crystal & space group & method & volume [Å³/atom] & measured \\
\hline
trigonal ordered Ga$_{0.25}$Al$_{0.75}$As$_{0.25}$Sb$_{0.75}$ & P3m1 & r2SCAN & 27.8 & - \\
Ba3Ag4Sn2 & C2/m & PET-OMat-S (machine-learned potential) & 32.5 & - \\
orthorhombic CoPTe & Pbca & HSEsol & 16.2 & - \\
monoclinic GaSi$_{2}$GeC$_{3}$N & Pm & PET-OMAD-S (machine-learned potential) & 10.9 & - \\
cubic Ti$_{2}$Os$_{3}$RuSi$_{2}$ & Pn$\bar{3}$m & MS-PBEl & 13.5 & - \\
tetragonal TiTaRuAl$_{5}$ & P4/mmm & optB88-vdW & 15.6 & - \\
Y3Rh2ZnAu2 & Ama2 & PBEsol & 19.9 & - \\
ReB2-type RuB$_{2}$ & P6$_{3}$/mmc & PBEsol & 8.8 & RuB2 (Pmmn): volume 8.97 Å³/atom (diffraction) \\